DD-RSH-CAM gives 2H-WS2 [P63/mmc] a calculated maximum bandgap in the neighbourhood of the Fermi energy of 1.615 eV and a calculated ε(lowest unoccupied) − ε(highest occupied) of 1.615 eV. When WS2 (P63/mmc) is measured, the band gap is 1.3 eV (single crystal, p-type). HISS predicts that a (100)-oriented surface of tetragonal Cs2YbCl4 (cesium ytterbium chloride) [I4/mmm] (thickness t = 5.3 Å) has a calculated minimum direct band gap of 3.444 eV. DFT (LDA) gives a nanosheet of trigonal MnPd2O6 (manganese palladium oxide) [P-31m] (2 ML) an ionization potential (IP) of 7.66 eV. optB88-vdW gives monoclinic Nb2VC2 (niobium vanadium carbide) [C2/m] a near-Fermi-level density of states (DOS, window half-width ≈ 0.2 eV) of 0.456 states/eV per atom. GLLB-SC gives a substitutional Ag impurity at the Cu site in delafossite copper gallium oxide [R-3m] (14.3% Ag doping) a calculated maximum bandgap in the neighbourhood of the Fermi energy of 2.018 eV and a calculated ε(lowest unoccupied) − ε(highest occupied) of 2.018 eV. Measurements on undoped CuGaO2 (R-3m) find a band gap of 2.55 eV (powder, optical absorption). MACE-MPA-0 (machine-learned potential) predicts that rhombohedral Fe2CoPd3Ni2 intermetallic [R3m] has a bulk elastic modulus of 170 GPa. SevenNet-l3i5 (machine-learned potential) predicts that orthorhombic Ba4HfZrO8 (barium hafnium zirconium oxide) [Cmmm] has a bulk elastic modulus of 108 GPa. DFT-r2SCAN predicts that a (110) film of Hf3RhCu2 (about 9 Å thick ({110} on the underlying cubic axes), with Ag for the outermost Cu) has a workfunction of 4.27 eV. r²SCAN+rVV10 gives a (110)-oriented surface of monoclinic CoAgCu intermetallic [C2/m] (thickness t = 10.1 Å) a workfunction of 4.07 eV. DFT-r2SCAN gives a substitutional Al impurity at the Co site (11-fold site) in monoclinic CuCo2Ge2 (copper cobalt germanide) [P2/c] (1/12 substitution) an a-axis lattice constant of 3.851 Å, a unit-cell parameter b of 6.665 Å, a length of lattice vector c of 4.981 Å, an average bond length at the dopant site (11 nearest neighbors) of 2.542 Å and a ΔV_atom/V_atom of 1.616 %. vdW-DF2 predicts that a substitutional Y impurity at the Pb site in α-lead(IV) oxide (1/8 substitution) has a calculated ε(lowest unoccupied) − ε(highest occupied) of 0.000 eV. DFT-PBEsol predicts that RbNa2H3 [Immm] has an average volume per atom of 17.8 Å3/atom.